## BiRuZr [P-62m, #189]
GGA-PBE results
electronic density of states near the Fermi level (within about 0.2 eV): 0.673 states/eV per atom

## NbPtSe4 [P2/m], at 1 GPa
r2SCAN+rVV10 results
electronic density of states near the Fermi level (within about 0.2 eV): 0.565 states/eV per atom

## ilmenite BiAgO$_{3}$, (0001) in-plane biaxial strain of -2.4%, no out-of-plane cell relaxation
RPBE results
remark: doubtful
electronic density of states near the Fermi level (within about 0.2 eV): 0.209 states/eV per atom

## NiIrMn$_{6}$N$_{2}$ [P4/mmm, #123], at 5 GPa
r2SCAN meta-GGA results
electronic density of states near the Fermi level (within about 0.2 eV): 1.153 states/eV per atom

## Cu$_{2}$Co [I4/mmm, #139], +2% (110) biaxial strain
GGA-PBEsol results
electronic density of states near the Fermi level (within about 0.2 eV): 0.793 states/eV per atom
⟨v$_{F}$⟩: 3.606 10⁵ m/s
spin polarization near the Fermi level: -60.46 %
largest atomic spin magnetic moment: 1.615 μB
energy relative to the unstrained structure: 2.730 meV atom⁻¹
half-trace of the in-plane stress tensor (compression negative): 2.058 GPa

## 1T-PtSe2 [P-3m1]
rev-vdW-DF2 results
electronic density of states near the Fermi level (within about 0.2 eV): 0.213 states/eV per atom
⟨v$_{F}$⟩: 4.028 10⁵ m/s

## SrAg2Al2 [I4/mmm], on the lattice of SrAg2Sn2
DFT-LDA results
electronic density of states near the Fermi level (within about 0.2 eV): 0.565 states/eV per atom

## hexagonal close-packed Ni
WC results
electronic density of states near the Fermi level (within about 0.2 eV): 2.045 states/eV per atom
spin polarization near the Fermi level: -83.22 %
largest atomic spin magnetic moment: 0.681 μB
lab value: Ni (Fm-3m): ordered moment = 0.62 μB (for Ni, neutron scattering)